Q: What does PBEsol give for Ni4Mg3In5 (space group P-43m, cubic) (on the lattice of Pt4Mg3In5)?
A: The theoretical band gap is 0.00 eV.

Task: estimate the r2SCAN result for Ag2Li2SrP2 (space group R-3m, rhombohedral).
Answer: theoretical Eg^dir 0.909 eV

Task: estimate the WC result for TiIrCoAl (space group F-43m, cubic) (at 4 GPa).
Answer: mean atomic volume 13.0 A^3/atom

Task: estimate the HSE06 result for Mn3CoSn8 (space group P422).
Answer: mean atomic volume 21.8 A^3/atom

Q: What does MS-B86bl give for LaAgZn2 (space group F-43m) (on the lattice of ScAgZn2)?
A: The DOS within ~0.2 eV of EF is 0.296 states/eV per atom and the average band velocity magnitude at EF is 5.589 10⁵ m/s.

Q: What does HSEsol give for BaMg2O3 (space group Immm, orthorhombic) (-2.25% biaxial strain in the (010) plane)?
A: The theoretical Eg^dir is 4.950 eV.

Task: estimate the PBEsol result for MgMoCl6 (space group R-3, rhombohedral).
Answer: magnetic moment per atom 0.25 μB/atom

Task: estimate the PBEsol result for NaCu2VSe4 (space group P-42m, tetragonal) (on the lattice of AgCu2VSe4).
Answer: lowest zone-center optical phonon frequency (negative if imaginary) 18.18 cm⁻¹

Q: What does PBEsol give for MgTiRhTl (space group F-43m, cubic)?
A: The mean atomic volume is 16.7 A^3/atom.

Q: What does LDA give for ordered GaTe0.125Se0.875 (space group P3m1, trigonal) (remark: doubtful: it includes the strain energy of another functional's geometry)?
A: The heat of formation is -0.50 eV atom⁻¹.

Task: estimate the PBEsol result for BaPd2Zn (space group R-3m, rhombohedral).
Answer: ρ0λ within the basal plane 13.52 10⁻¹⁶ Ω m², ρ0 × λ (∥ c) 27.75 10⁻¹⁶ Ω m², νH 0.301, polycrystalline longitudinal elastic wave velocity vl 3.361 km/s, aggregate shear-wave velocity VS 1.792 km/s and θD from elastic constants 210.9 K

Task: estimate the r2SCAN result for SrAuCuSi2 (space group F222, orthorhombic).
Answer: theoretical band gap 0.00 eV

Q: What does PET-OMat-S (machine-learned potential) give for NaCuS (space group P63/mmc, hexagonal)?
A: The lowest zone-center optical phonon frequency (negative if imaginary) is 58.62 cm⁻¹.

Q: What does PBEsol give for ordered GaP0.2As0.8 (space group I-4, tetragonal)?
A: The incompressibility is 72 GPa.

Q: What does HISS give for CaCu2SiSe4 (space group I-42m, tetragonal)?
A: The mean atomic volume is 23.3 A^3/atom.

Q: What does HSE06 give for calcium carbide-III?
A: The theoretical band gap is 3.44 eV.

Task: estimate the sX-LDA result for CaAuSb (space group P63mc, hexagonal) (+2.4% uniaxial strain along [1-100]).
Answer: theoretical band gap 0.00 eV

Q: What does r2SCAN give for CaSi2Al2 (space group P4/nmm, tetragonal)?
A: The ρ_calc is 2.508 g/cm3, the avg. NN distance rNN is 2.660 angstrom, the cell length a is 4.521 angstrom, the c-axis lattice parameter is 9.730 angstrom and the average Si-site bond length (first coordination sphere) is 2.547 angstrom.

As measured, Nb3Si (Pm-3m) has a volume of 18.79 Å³/atom (diffraction).
Q: What does r2SCAN+D3(BJ)-ATM+SOC give for A15 Nb3Si?
A: The mean atomic volume is 16.4 A^3/atom.

Task: estimate the PBEsol result for Ag3TeF (space group R3, rhombohedral).
Answer: incompressibility 43 GPa

Q: What does PBEsol give for lead hafnate (PbHfO3) (space group R3c, rhombohedral)?
A: The heat of formation is -2.58 eV atom⁻¹.

Task: estimate the LDA result for LaSF (space group P4/nmm).
Answer: heat of formation -3.33 eV atom⁻¹

Q: What does r2SCAN give for Nb2Tl (space group I4/mmm, tetragonal)?
A: The ρ_calc is 10.97 g/cm3, the avg. NN distance rNN is 2.883 angstrom, the cell length a is 3.519 angstrom, the c-axis lattice parameter is 9.536 angstrom and the ⟨d⟩ from the Tl site to its 10 NNs is 3.033 angstrom.

Q: What does r2SCAN give for Sc2Ga2AlAs5 (space group I-4m2, tetragonal)?
A: The heat of formation is -0.69 eV atom⁻¹.

Q: What does r2SCAN+rVV10 give for PbSnSeTe (space group Amm2, orthorhombic) (+1% biaxial strain in the (010) plane)?
A: The maximum distance from Se to its first-shell neighbors is 2.682 angstrom and the strain component in the direction normal to (010) is -0.631 %.

When GaP (P63mc) is measured, the band gap is 2.19 eV (nanostructure, film, 10 K, photoluminescence excitation).
Task: estimate the HSE06 result for hexagonal gallium phosphide (+0.5% biaxial strain in the (11-20) plane).
Answer: theoretical Eg^dir 2.187 eV

Task: estimate the PBEsol result for Ba2LiAgP2 (space group C2/m, monoclinic).
Answer: directional harmonic mean hole mass ⟨1/mh*⟩⁻¹ 0.226 mₑ, shear modulus (VRH average) 33.47 GPa, Young's modulus E in the Hill approximation 82.13 GPa, largest normal-mode wavenumber at the simulation cell's Brillouin-zone center 380.9 cm⁻¹, alloy formation enthalpy from the P63/mmc parent compounds BaAgP and BaLiP -0.248 meV atom⁻¹ and νH 0.227

As measured, BaMoO4 (scheelite, I41/a) has a bulk modulus of 56 GPa (high-pressure synchrotron powder X-ray diffraction).
Q: What does r2SCAN give for BaMoO4 (space group Cmcm)?
A: The incompressibility is 41 GPa.

Task: estimate the CAM-B3LYP result for AgGa3As2Se2 (space group P-4m2, tetragonal) (+1.2% biaxial strain in the (110) plane).
Answer: mean atomic volume 24.4 A^3/atom

Q: What does rev-vdW-DF2 give for Nb3IrPt2 (space group P4/mmm, tetragonal)?
A: The heat of formation is -0.61 eV atom⁻¹.

As measured, Y2O3 (Ia-3) at ambient pressure has a volume of 14.81 Å³/atom (diffraction).
Task: estimate the TM result for A-type yttrium oxide (space group P-3m1, trigonal) (at 8 GPa).
Answer: mean atomic volume 12.8 A^3/atom

Task: estimate the HSEsol result for PdAl (space group R-3m, rhombohedral).
Answer: mean atomic volume 13.9 A^3/atom